vdW-DF3-opt2 run on scheelite LiYF₄ finished: unit cell dimension a = 5.169 Å, unit-cell parameter c = 10.744 Å; vs expt.: a = 5.155 Å (scheelite, single crystal)
BLYP run on EuWO₄ (space group I4₁/a) finished: unit cell dimension a = 5.495 Å, unit-cell parameter c = 12.097 Å; vs expt.: a = 5.411, c = 11.936 Å (scheelite type)
PBE+D3 run on A15 V₃Sn finished: unit cell dimension a = 4.894 Å; vs expt.: a = 4.96 Å (beta-W type, polycrystal, X-ray diffraction)
SCAN run on type-I clathrate Ba₄Cu₃Ge₂₀ finished: unit cell dimension a = 10.641 Å; vs expt.: a = 10.676 Å (diffraction)
RPBE run on NaLiHSiB3O8 (space group P21/c) finished: unit cell dimension a = 6.946 Å, lattice parameter b = 14.207 Å, unit-cell parameter c = 7.935 Å, β = 124.48 °
OFR2 run on Ta₄AlC₃ MAX phase finished: unit cell dimension a = 3.082 Å, unit-cell parameter c = 24.600 Å; vs expt.: a = 3.11, c = 24.1 Å (α, 413 MAX phase)
r²SCAN+rVV10 run on rhombohedral SbI₃ finished: unit cell dimension a = 7.423 Å, unit-cell parameter c = 20.701 Å; vs expt.: a = 7.505, c = 20.966 Å (rhombohedral, 300 K, hexagonal setting, synchrotron powder XRD)
r2SCAN meta-GGA run on β-BeI₂ finished: unit cell dimension a = 12.694 Å, unit-cell parameter c = 21.245 Å; vs expt.: a = 12.19, c = 21.325 Å (diffraction)
r²SCAN+D4 run on lacunar spinel GaNb₄S₈ finished: unit cell dimension a = 9.995 Å; vs expt.: a = 9.985 Å (293 K, diffraction)
HSE06 hybrid DFT run on CsSmGeSe₄ (space group P2₁2₁2₁) finished: unit cell dimension a = 6.836 Å, lattice parameter b = 7.138 Å, unit-cell parameter c = 18.704 Å; vs expt.: a = 6.707, b = 7.067, c = 18.334 Å (298 K, diffraction, on the paper's own axes)
revPBE+D3 run on smithsonite (ZnCO₃) (space group R-3c) finished: unit cell dimension a = 4.710 Å, unit-cell parameter c = 15.072 Å; vs expt.: a = 4.652, c = 15.025 Å (calcite type)
PBE+D3 run on AlB2-type ZrB₂ (space group P6/mmm) finished: unit cell dimension a = 3.145 Å, unit-cell parameter c = 3.509 Å; vs expt.: a = 3.167, c = 3.531 Å (AlB2-type hexagonal (C32), ceramic, X-ray diffraction)
r²SCAN+D3 run on cubic ZrO2 (space group Fm-3m) finished: unit cell dimension a = 5.077 Å; vs expt.: a = 5.065 Å (cubic)
HSEsol run on cubic CoSe₂ finished: unit cell dimension a = 5.835 Å; vs expt.: a = 5.857 Å (pyrite)
HSE06 hybrid DFT run on beta-MgMoO4 (space group C2/m) finished: unit cell dimension a = 10.301 Å, unit-cell parameter c = 7.028 Å, β = 106.64 °
revPBE run on LaCoGe₃ (space group I4mm) finished: unit cell dimension a = 4.390 Å, unit-cell parameter c = 9.996 Å; vs expt.: a = 4.351, c = 9.872 Å (tetragonal BaNiSn3 type, 300 K, powder X-ray diffraction)
r²SCAN+rVV10 run on perovskite KMgF₃ finished: unit cell dimension a = 3.962 Å; vs expt.: a = 3.973 Å (perovskite)
r²SCAN0 run on CsPbI2Br (space group Pnma) finished: unit cell dimension a = 9.006 Å, lattice parameter b = 11.674 Å, unit-cell parameter c = 8.683 Å
BLYP run on PbB₄O₇ (space group Pmn2₁) finished: unit cell dimension a = 11.076 Å, lattice parameter b = 4.542 Å, unit-cell parameter c = 4.333 Å; vs expt.: a = 10.86, b = 4.463, c = 4.251 Å (293 K, diffraction, on the paper's own axes)
revPBE+D3 run on MnBr₂ (space group P-3m1) (remark: D3 may have made this false) finished: unit cell dimension a = 3.792 Å, unit-cell parameter c = 6.126 Å; vs expt.: a = 3.869 Å (CdI2 type)
vdW-DF-cx run on orthorhombic LuFeO₃ finished: unit cell dimension a = 5.575 Å, lattice parameter b = 7.502 Å, unit-cell parameter c = 5.153 Å; vs expt.: a = 5.547, b = 7.565, c = 5.213 Å (diffraction, on the paper's own axes)
vdW-DF2 run on Ce2O3 (space group P-3m1) finished: unit cell dimension a = 3.942 Å, unit-cell parameter c = 6.304 Å; vs expt.: a = 3.9, c = 6.1 Å (hexagonal)
r²SCANh run on hcp Sc finished: unit cell dimension a = 3.286 Å, unit-cell parameter c = 5.349 Å; vs expt.: a = 3.309, c = 5.274 Å (hcp, 298 K)
r²SCAN+rVV10 run on orthorhombic perovskite LaGaO₃ finished: unit cell dimension a = 5.480 Å, lattice parameter b = 7.752 Å, unit-cell parameter c = 5.512 Å; vs expt.: a = 3.89 Å (perovskite, on the paper's own axes)